Crystal	Space group	Functional	Volume [Å³/atom]	expt.
rock-salt YAs	-	r2SCAN	24.7	volume 24.21 Å³/atom (diffraction)
tetragonal Ir$_{6}$MnRe	P4/mmm	r2SCAN	14.2	-
Sr3Bi2Te2S4	R-3m	vdW-DF-cx	28.8	-
orthorhombic Mo$_{2}$MgO$_{4}$	Pnma	r2SCAN+U	10.9	-